First-principles data

| Crystal | Space group | Case | experimental value | Method | Result |
|---|---|---|---|---|---|
| Cs<sub>2</sub>KCuF<sub>6</sub> | Fm-3m, #225 | - | - | DFT (PBE) | maximum on-site magnetic moment 1.11 μB; spontaneous magnetization 0.00 T; E(lowest non-FM order) − E(FM) -2 meV per magnetic atom |
| Chevrel phase LiMo<sub>6</sub>S<sub>8</sub> | - | - | - | r2SCAN meta-GGA | crystal density 5.10 g/cm^3; formation energy ΔE<sub>cp</sub> relative to the most competing phases 27 meV atom⁻¹; atomization energy per atom 4.82 eV per atom; electronic density of states at the Fermi level N(E<sub>F</sub>) 0.52 per eV per atom |
| FeTi(BO<sub>3</sub>)<sub>2</sub> | P-3, #147 | - | - | r2SCAN+U | E<sub>form</sub> -2.6 eV per atom |
| K<sub>3</sub>Tb(PO<sub>4</sub>)<sub>2</sub> | P2<sub>1</sub>/m, #11 | - | - | r2SCAN meta-GGA | crystal density 3.99 g/cm^3; formation energy ΔE<sub>cp</sub> relative to the most competing phases -45 meV atom⁻¹ |
| LiNiFe2F8 | P-1 | transition: Curie | - | r2SCAN+U fit to orders, Monte Carlo | Curie temperature from exchange parameters fitted to energies of magnetic configurations 84 K |
| LuGe | Pnma, #62 | - | - | r2SCAN meta-GGA | incompressibility 92 GPa |
| cesium silver niobium selenide (Cs2AgNbSe4) | Fddd | - | volume 34.89 Å³/atom (diffraction) | r2SCAN meta-GGA | atomic volume 36 Å³ per atom |
| Ba<sub>3</sub>Bi<sub>2</sub>Te<sub>2</sub>S<sub>4</sub> | R-3m, #166 | - | - | r2SCAN+rVV10 | crystal density 5.67 g/cm^3; formation energy ΔE<sub>cp</sub> relative to the most competing phases 30 meV atom⁻¹; atomization energy per atom 4.11 eV per atom |
| Si3H8O(OH)2 | P1 | - | - | r2SCAN+D4 | crystal density 1.31 g/cm^3; formation energy ΔE<sub>cp</sub> relative to the most competing phases 145 meV atom⁻¹ |
| PaO<sub>2</sub>Br | Cmcm, #63 | - | - | r2SCAN+rVV10 | atomic volume 21 Å³ per atom |
| La<sub>3</sub>Bi<sub>5</sub>O<sub>8</sub>Te<sub>4</sub> | Cm, #8 | - | - | r2SCAN with spin-orbit coupling | VBM spin splitting (r2SCAN) 36 meV; CB-edge spin splitting Δ<sub>c</sub> from r2SCAN 124 meV; Rashba coupling strength α<sub>R</sub> at the bottom of the conduction band in r2SCAN 0.60 eV Å; valley splitting energy at the top of the valence band with the r2SCAN meta-GGA 36 meV |
| AlRhSe<sub>3</sub> | Pna2<sub>1</sub>, #33 | - | - | r2SCAN meta-GGA | shear modulus of elasticity 61 GPa; tensile modulus 152 GPa |